Simulation summary

V3GaC (space group Pm-3m, No. 221) by DFT-r2SCAN → magnetic moment 0.62 μB/atom
ScAgAlSn (space group Pmmm) by DFT-PBEsol → transverse speed of sound in a polycrystal 2.657 km/s, elastic Debye temperature 330.8 K
BaSr3Pt4Te4 (space group C2/m, No. 12) by MACE-MPA-0 (machine-learned potential) → formation energy -1.08 eV/atom
Fe6IrGa (space group R-3m, No. 166) by DFT-HSE06 → volume 12.9 Å³/atom
Hf3Ta2WN6 (space group P3m1) by DFT-PBEsol (remark: doubtful: two programs disagree under PBEsol) → reflectance at 589 nm 41.78 %, extinction coefficient at 589 nm 2.151, extinction coefficient at 193 nm 1.730
Mo3WSe8 (space group Cm, No. 8) by mBEEF (remark: doubtful: it includes the strain energy of another functional's geometry) → energy relative to the R3m order 0.305 meV/atom
Mn3NP (space group Cmcm, No. 63) by DFT-PBEsol → density 7.002 g/cm³, mean distance to the nearest neighbour 2.002 Å, lattice constant a 2.934 Å, lattice constant b 9.706 Å, lattice constant c 6.989 Å, mean distance from the Mn site to its 2 nearest neighbours 1.951 Å
BeAsP (space group Pna21) by DFT-PBEsol → volume 17.7 Å³/atom
VSnO4 (space group I4_1md, No. 109), AFM ↑↑↓↓ by DFT (LDA) → density of states within about 0.4 eV of the Fermi level 0.430 states/eV per atom, largest spin moment on one atom 0.796 μB, energy relative to the parallel start 49.34 meV per V atom
MnPt9Au2 (space group P4/mmm, No. 123) by PET-OMat-S (machine-learned potential) → shear modulus (Hill average) 43.41 GPa, Young's modulus (Hill average) 121.2 GPa, elastic constant C11 227.8 GPa, elastic constant C12 185.9 GPa, elastic constant C13 171.4 GPa, elastic constant C33 230.3 GPa
Mn2AlB2 MAB phase (space group Cmmm, No. 65), uud state by OFR2 → density of states within about 0.4 eV of the Fermi level 0.508 states/eV per atom, spin polarisation near the Fermi level 18.24 %, largest spin moment on one atom 0.370 μB [lab value: Mn2AlB2 (Cmmm): ordered moment 0.71 μB (for Mn, 1.6 K, neutron powder diffraction)]
PbZn3Se2Te2 (space group Pmm2) by TASK (remark: doubtful) → hole mass (harmonic mean over directions) 0.406 m_e
Sc2GeO5 (space group C2/c, No. 15), -2% [010] uniaxial strain by DFT-r2SCAN → electron effective mass 1.08 m_e
SrGeF (space group R-3m, No. 166), sheared by +6.75% between the [1-100] and [11-20] axes by DFT-HSE06 → theoretical band gap 0.96 eV
W2Ni2AgAu (space group Imma, No. 74) by DFT-r2SCAN → density of states within about 0.4 eV of the Fermi level 0.490 states/eV per atom
Sc4GeSe3 (space group P2/c), -2% biaxial strain in the (001) plane by DFT-r2SCAN → lattice constant a 6.604 Å, lattice constant b 7.617 Å, lattice constant c 6.800 Å, density 5.020 g/cm³, mean distance to the nearest neighbour 2.671 Å, shortest distance from Sc to its first shell of neighbours 2.633 Å
SnSiC3 (space group R3m, No. 160) by rev-vdW-DF2 → volume 12.0 Å³/atom
Zr2PbP (space group P63/mmc) by PET-OMat-S (machine-learned potential) → elastic constant C44 67.53 GPa, Poisson's ratio (Hill average) 0.354, longitudinal speed of sound in a polycrystal 4.091 km/s, transverse speed of sound in a polycrystal 1.947 km/s, elastic Debye temperature 233.0 K
InGa3N3Sb (space group Cm, No. 8) by AM05 → volume 19.0 Å³/atom
AgCuAu3Sn3 (space group P3m1, No. 156) by vdW-DF2 (remark: doubtful: it includes the strain energy of another functional's geometry) → formation energy 0.19 eV/atom
C12H8N2Te4 (space group P-1), at 0.5 GPa by HSE06+D3(BJ) (remark: doubtful: the cell isn't fully relaxed) → theoretical band gap 0.00 eV
Ga2AlB2N5 (space group R3m, No. 160), at 3 GPa by LAK → volume 9.1 Å³/atom
TaPtCoZn (space group F-43m, No. 216) by DFT (LDA) (remark: not the ground state) → magnetic moment 0.16 μB/atom
tetragonal LaVO4 (space group I4_1/amd, No. 141), -1% [100] uniaxial strain by SOGGA → energy relative to the unstrained cell 0.965 meV/atom, uniaxial stress, positive in tension -1.851 GPa